Simulation summary

In5GaSb6 in P31m by r2SCAN (remark: without LO-TO splitting) -> top optical phonon 200 cm-1
ZrAs2O6F2 in P-3m1, at 8 GPa by r²SCAN+D3(BJ) (remark: without LO-TO splitting) -> top optical phonon 1053 cm-1
4H-SnSe2 by BEEF-vdW (remark: without LO-TO splitting) -> top optical phonon 242 cm-1
CaAl2O4 in P21/m, -0.8% biaxial strain in the (001) plane by HSE06 (remark: without LO-TO splitting) -> top optical phonon 775 cm-1
NbPt2 in Immm, +1.6% biaxial strain in the (001) plane by r2SCAN (remark: without LO-TO splitting) -> top optical phonon 178 cm-1
TlCdRhCl6 in P312, #149, +0.5% (10-10) biaxial strain by PET-OMAD-S (machine-learned potential) (remark: without LO-TO splitting) -> top optical phonon 313 cm-1
LiVTe2 in P6_3/mmc, #194, constrained to the LiNbTe2 lattice by PET-OMat-S (machine-learned potential) (remark: without LO-TO splitting) -> top optical phonon 252 cm-1
InAsO4 in I4_1/a, #88, constrained to the BiAsO4 lattice by HSE06 (remark: without LO-TO splitting) -> top optical phonon 735 cm-1
Ce4Mn4SiGe3 in I4mm, #107, at a pressure of 10 GPa by r2SCAN (remark: without LO-TO splitting) -> top optical phonon 386 cm-1
LiInTe2 in P-3m1, #164, uniaxially strained by -0.75% along [11-20] by PET-OMat-S (machine-learned potential) (remark: without LO-TO splitting) -> top optical phonon 216 cm-1
InS in P-6m2, #187 by r²SCAN+D3(BJ) (remark: without LO-TO splitting) -> top optical phonon 296 cm-1; vs expt.: InS (Pnnm): highest zone-centre phonon 317.6 cm⁻¹ (single crystal, 300 K, Raman scattering)
BaSrAsI in R3m, #160, -1.6% (11-20) biaxial strain by PBEsol (remark: without LO-TO splitting) -> top optical phonon 151 cm-1